rutile SnO2 by DFT-LDA → cell volume per atom 12 Å3/atom; vs measured: volume 11.92 Å³/atom (diffraction)
CsGeI3 (R3m) by r2SCAN meta-GGA → computed minimum direct band gap 1.247 eV; vs measured: band gap 1.6 eV
TiSi3C4 (P3m1) by GFN1-xTB (tight binding) (remark: without LO-TO splitting) → top zone-centre optical mode 779 cm^-1
MgS (P63mc) by DFT-LDA → cell volume per atom 22 Å3/atom; vs measured: MgS (Fm-3m): volume 17.61 Å³/atom (diffraction)
GaY3N4 (P-43m) by SevenNet-l3i5 (machine-learned potential) (remark: without LO-TO splitting) → top zone-centre optical mode 574 cm^-1
TiMn6P4 (P-6m2) by DFT (PBE) → unit-cell parameter a 6.762 angstrom, unit-cell parameter c 3.315 angstrom
ordered BiTa0.5Nb0.5O4 (Pm), [100] axis strained uniaxially by +1.5% by DFT (PBEsol) → unit-cell parameter a 4.629 angstrom, b 3.214 angstrom, unit-cell parameter c 11.36 angstrom, density ρ 8.056 g cm⁻³, ⟨dNN⟩ 2.042 angstrom, shortest Ta–neighbor distance in the first coordination shell 1.900 angstrom
ordered In0.5Ga0.5P (R-3m) by DFT (PBE) → density of states within about 0.2 eV of the Fermi energy 0.530 states/eV per atom, ⟨vF⟩ 6.947 10⁵ m/s